Simulation summary

γ-SnF2 (space group #92) (+3% uniaxial strain along [001]) was studied in DFT (LDA), where its mean electron mass equals 0.64 m_e.

Within DFT (PBEsol), orthorhombic CrCS (space group #31) (-1.5% uniaxial strain along [001]) is found to have a volume of 10.7 Å³/atom.

Measurements on CsGeI3 (perovskite) find a band gap of 1.63 eV. Within PBEsol0, cubic CsGeI3 (space group #221) is found to have a calculated band gap of 1.52 eV.

Within MACE-MPA-0 (machine-learned potential), orthorhombic ordered Hf0.5Ti0.5N (space group #59) is found to have a shear modulus (Hill average) of 163.4 GPa, a Young's modulus (Hill average) of 409.0 GPa, a Poisson's ratio (Hill average) of 0.251, a longitudinal speed of sound in a polycrystal of 7.027 km/s, a transverse speed of sound in a polycrystal of 4.050 km/s and an elastic Debye temperature of 609.5 K.

Within DFT (r2SCAN), rhombohedral ordered Sn0.25Ge0.75C (space group #166) is found to have an energy of formation of 0.62 eV/atom.

Within BLYP, rhombohedral Sc2YTiO6 (space group #155) is found to have a net moment of 0.10 μB/atom.

Measurements on Bi2Se2Te (alloy, R-3m) find a band gap of 0.25 eV (ARPES at 10-80 K). Within B3LYP, skippenite (Bi2Se2Te) (space group R-3m) is found to have a calculated smallest direct gap of 1.348 eV.

BaPbTiSnO6 (space group F-43m) (+2.4% uniaxial strain along [001]) was studied in GW (G₀W₀@PBE), where its calculated band gap equals 3.76 eV.

monoclinic ordered Sn0.5Ge0.5F4 (space group #12) (-1% uniaxial strain along [010]) was studied in PBE+D3(BJ), where its energy relative to the unstrained cell equals 1.071 meV/atom and its uniaxial stress, positive in tension equals -2.560 GPa.

Within MACE-MPA-0 (machine-learned potential), rhombohedral In5Zn (space group #155) (+1% biaxial strain in the (0001) plane) is found to have a volume of 25.6 Å³/atom.

Within DFT (PBEsol), monoclinic ReVNb2 (space group #10) is found to have a bulk modulus of 235 GPa.

tetragonal PbCdSe2 (space group #123) (at 4 GPa) was studied in PET-OMat-S (machine-learned potential), where its volume equals 25.3 Å³/atom.

Within PET-OMat-S (machine-learned potential), trigonal In2Ni (space group #164) (remark: doubtful: the cell is unstable against strain in DFT) is found to have an elastic constant C11 of 88.15 GPa, an elastic constant C12 of 92.25 GPa, an elastic constant C13 of 1.51 GPa, an elastic constant C33 of 199.7 GPa and an elastic constant C44 of -3.00 GPa.

Within DFT (PBEsol), monoclinic ScInO3 (space group #12) is found to have a calculated smallest direct gap of 2.936 eV.

monoclinic Ni3Pt2Co3 (space group #6) was studied in LAK (remark: doubtful: it includes the strain energy of another functional's geometry), where its energy of formation equals 0.01 eV/atom.

Within revPBE+D3(BJ), monoclinic BiSbTe3 (space group #8) (remark: doubtful: it includes the strain energy of another functional's geometry) is found to have an energy of formation of -0.19 eV/atom.